Relaxed structures from a DFT study of 2H-WSe2 (P63/mmc) with Mn on 4.17% of the W sites (6.7×10²⁰ cm⁻³); bulk layered crystal, periodic array of neutral dopants, at the undoped r2SCAN+rVV10 lattice

They can include metastable forms, forms that only their symmetry keeps from distorting, and reference structures, such as a clean host or a free molecule. Many lattices were held, and may come from another functional.

A doped cell (1 Mn, 48 Se and 23 W atoms, net moment 1 μB), relaxed in r2SCAN+rVV10 on the undoped crystal's lattice:
72
Lattice="-9.9001 -5.7158 0 -9.9001 5.7158 0 0 0 -13.1509" pbc="T T T"
Se -8.251 -4.764 -11.532
Se -13.197 -1.895 -11.543
Se -9.903 -1.895 -11.543
Se -6.608 -1.913 -11.543
Se -3.263 -1.884 -11.466
Se -14.861 0.95 -11.543
Se -8.24 0.95 -11.543
Se -1.65 0.91 -11.466
Se -11.55 0.953 -11.532
Se -4.949 0.952 -11.532
Se -9.937 3.832 -11.466
Se -6.592 3.803 -11.543
W -13.224 -3.775 -9.863
W -9.876 -3.775 -9.863
W -6.599 -3.81 -9.863
W -14.85 -0.953 -9.863
W -11.55 -0.953 -9.863
W -8.25 -0.953 -9.863
Mn -1.65 -0.953 -9.863
W -18.108 -0.95 -9.863
W -4.993 -0.95 -9.863
W -13.219 1.867 -9.863
W -9.881 1.867 -9.863
W -6.601 1.906 -9.863
Se -3.263 -1.884 -8.26
Se -1.65 0.91 -8.26
Se -9.937 3.832 -8.26
Se -8.251 -4.764 -8.195
Se -13.197 -1.895 -8.183
Se -9.903 -1.895 -8.183
Se -6.608 -1.913 -8.183
Se -14.861 0.95 -8.183
Se -8.24 0.95 -8.183
Se -11.55 0.953 -8.195
Se -4.949 0.952 -8.195
Se -6.592 3.803 -8.183
Se -9.901 -3.811 -4.957
Se -6.6 -3.811 -4.956
Se -14.85 -0.953 -4.956
Se -11.55 -0.952 -4.956
Se -8.25 -0.953 -4.956
Se -4.949 -0.953 -4.957
Se -1.65 -0.953 -4.957
Se -13.2 1.907 -4.957
Se -9.9 1.907 -4.957
Se -6.6 1.905 -4.956
Se -3.299 1.904 -4.957
Se -8.251 4.763 -4.957
W -8.251 -4.764 -3.288
W -13.2 -1.906 -3.288
W -9.9 -1.906 -3.288
W -6.599 -1.905 -3.288
W -3.299 -1.905 -3.288
W -14.849 0.953 -3.288
W -11.55 0.954 -3.288
W -8.251 0.953 -3.288
W -4.949 0.952 -3.288
W -1.65 0.952 -3.288
W -9.901 3.811 -3.288
W -6.601 3.811 -3.288
Se -9.901 -3.811 -1.618
Se -6.6 -3.811 -1.62
Se -14.85 -0.953 -1.62
Se -11.55 -0.952 -1.62
Se -8.25 -0.953 -1.62
Se -4.949 -0.953 -1.618
Se -1.65 -0.953 -1.619
Se -13.2 1.907 -1.618
Se -9.9 1.907 -1.618
Se -6.6 1.905 -1.62
Se -3.299 1.904 -1.618
Se -8.251 4.763 -1.618

A doped cell (1 Mn, 48 Se and 23 W atoms, net moment 1 μB), relaxed in r2SCAN+rVV10 on the undoped crystal's lattice:
72
Lattice="-9.9001 -5.7158 0 -9.9001 5.7158 0 0 0 -13.1509" pbc="T T T"
Se -4.966 0.96 -11.555
Se -16.474 -1.913 -11.54
Se -13.184 -1.912 -11.546
Se -9.898 -1.913 -11.545
Se -6.588 -1.918 -11.545
Se -3.229 -1.858 -11.452
Se -18.149 0.944 -11.527
Se -8.232 0.931 -11.54
Se -1.657 0.865 -11.452
Se -14.844 0.951 -11.545
Se -11.545 0.954 -11.527
Se -9.877 3.795 -11.502
W -9.893 -3.792 -9.865
W -18.106 -0.975 -9.865
W -14.825 -0.951 -9.865
W -11.539 -0.965 -9.865
W -8.24 -0.978 -9.865
W -4.993 -0.905 -9.866
W -16.485 1.898 -9.865
W -13.215 1.888 -9.866
W -9.861 1.875 -9.865
W -6.59 1.898 -9.865
W -3.363 1.916 -9.866
Mn -11.433 4.695 -9.869
Se -3.229 -1.857 -8.282
Se -1.657 0.864 -8.281
Se -16.473 -1.913 -8.19
Se -13.184 -1.912 -8.185
Se -9.898 -1.913 -8.185
Se -6.587 -1.918 -8.185
Se -18.15 0.945 -8.203
Se -8.232 0.931 -8.19
Se -14.844 0.951 -8.185
Se -11.545 0.954 -8.203
Se -4.965 0.96 -8.177
Se -9.879 3.796 -8.231
Se -9.901 -3.812 -4.958
Se -6.6 -3.811 -4.956
Se -14.849 -0.953 -4.957
Se -11.549 -0.952 -4.956
Se -8.25 -0.953 -4.956
Se -4.948 -0.953 -4.958
Se -13.199 1.907 -4.958
Se -9.899 1.906 -4.957
Se -6.601 1.905 -4.956
Se -3.299 1.904 -4.958
Se -11.549 4.763 -4.958
Se -8.25 4.763 -4.958
W -8.251 -4.764 -3.288
W -13.199 -1.906 -3.289
W -9.9 -1.907 -3.288
W -6.599 -1.905 -3.288
W -3.298 -1.905 -3.288
W -14.848 0.953 -3.288
W -11.55 0.954 -3.288
W -8.25 0.953 -3.288
W -4.949 0.952 -3.289
W -1.649 0.951 -3.289
W -9.9 3.811 -3.288
W -6.6 3.811 -3.288
Se -9.901 -3.812 -1.618
Se -6.6 -3.811 -1.62
Se -14.849 -0.953 -1.62
Se -11.55 -0.952 -1.62
Se -8.249 -0.953 -1.62
Se -4.948 -0.953 -1.619
Se -1.649 -0.953 -1.619
Se -13.2 1.907 -1.618
Se -9.9 1.906 -1.618
Se -6.6 1.906 -1.62
Se -3.298 1.904 -1.619
Se -8.25 4.763 -1.619
